With r2SCAN+rVV10, we obtain for CuSn3O4 [P4mm, tetragonal] ((001) plane strained biaxially by +1.6%, remaining dimensions unchanged) an electronic DOS in a window of about ±0.2 eV centered on the Fermi energy of 0.210 states/eV per atom.
Calculations on brookite TiO2 (-3% [001] uniaxial strain) with DFT (PBE) (remark: doubtful) yield an electron band mass of 1.73 m_e. Experimentally, unstrained TiO2 (anatase, I41/amd) has an electron mass of 1 m_e (smallest effective mass, slightly oxygen-deficient).
With DFT (r2SCAN), we obtain for Eu6CdIn [P-6m2] (remark: doubtful: it includes the strain energy of another functional's geometry) a heat of formation of -0.26 eV atom⁻¹.
With PET-OMat-S (machine-learned potential), we obtain for Sn2WCrS8 [Pmm2, orthorhombic] (remark: doubtful: the cells may differ in a second way, such as a distortion that only some of them made, so their differences needn't come from the stated change) a heat of formation of -0.27 eV atom⁻¹.
With DFT (PBE), we obtain for D03 Fe3Si (remark: without LO-TO splitting) an ω_max(Γ) of 334 cm⁻¹.
Calculations on In4Ga3PAs6 [R3m, rhombohedral] (-1% [0001] uniaxial strain) with DFT (PBE) yield an E(ε) − E(0) of 0.834 meV/atom and a uniaxial stress (tension positive) of -0.963 GPa.
With SevenNet-l3i5 (machine-learned potential), we obtain for CdTe [P63/mmc, hexagonal] an atomic volume of 29.1 A^3/atom. In experiments on CdTe (F-43m), the volume is 34.01 Å³/atom (diffraction).
With PET-OMat-S (machine-learned potential), we obtain for Ti2TaNbRu4 [P4/mmm, tetragonal] a heat of formation of -0.48 eV atom⁻¹.
Calculations on BaSrHf2O6 [Fm-3m, cubic] (+1.5% (001) biaxial strain) with PET-OMAD-S (machine-learned potential) yield an atomic volume of 14.4 A^3/atom.
Calculations on In2Al2AsSb3 [Pmm2, orthorhombic] (-0.8% (100) biaxial strain) with DFT (PBEsol) (remark: without LO-TO splitting) yield an ω_max(Γ) of 325 cm⁻¹.
Calculations on a sheet of WMoS4 with DFT (PBEsol) yield a theoretical energy band gap of 1.81 eV.
With rVV10, we obtain for Pd2SnGe [Pmn21, orthorhombic] (-3% [100] uniaxial strain) (remark: doubtful) an E(ε) − E(0) of 2.053 meV/atom.
With HSE06@PBE, we obtain for MgSiSb2 [Pna21, orthorhombic] a theoretical energy band gap of 1.23 eV.
Calculations on CsCl-type LaMg with DFT (PBE) (remark: without LO-TO splitting) yield an ω_max(Γ) of 194 cm⁻¹.
Calculations on ZnHgS2 [R3m] with MACE-MPA-0 (machine-learned potential) yield an atomic volume of 23.5 A^3/atom.
Calculations on Bi2O2Se [I4/mmm, tetragonal] (under 1.5 GPa pressure) with HSE06@PBE yield a theoretical direct band gap of 2.174 eV.
Calculations on a sheet of GeSSe with DFT (LDA) (remark: without LO-TO splitting) yield an ω_max(Γ) of 354 cm⁻¹.
With RPBE, we obtain for In2NP [P4/mmm, tetragonal] an electronic DOS in a window of about ±0.2 eV centered on the Fermi energy of 0.399 states/eV per atom and an average band velocity magnitude at EF of 4.912 10⁵ m/s.
Calculations on a sheet of MnFeBr4 (+1% in-plane uniaxial strain perpendicular to the shortest lattice vector) with DFT (PBEsol) yield a net magnetic moment μ of 1.50 μB/atom.
Calculations on TaHf7Si8 [Pmmm, orthorhombic] with WC (remark: doubtful: it includes the strain energy of another functional's geometry) yield a heat of formation of -0.47 eV atom⁻¹.
With DFT (r2SCAN), we obtain for T2-phase NaNbO3 a relative total energy (Cmcm phase taken as zero) of 5.50 meV/atom.
Calculations on SnSi4C5 [I-4] with PBE+D3(BJ) yield a theoretical direct band gap of 2.142 eV.
Calculations on Sn4GeSi3 [R3m, rhombohedral] (-0.5% (0001) biaxial strain) with DFT (PBEsol) yield an a-axis length of 4.203 Å, a lattice constant c of 42.37 Å, a calculated density of 4.855 g/cm3, a mean NN distance of 2.552 Å, a distance from germanium to the closest atom in its first coordination shell of 2.516 Å and a largest Ge–ligand distance in the first coordination shell of 2.647 Å.
Calculations on Ag5BiMnO6 [P-31c] with DFT (r2SCAN) yield a largest local spin magnetic moment μ_spin of 3.070 μ_B.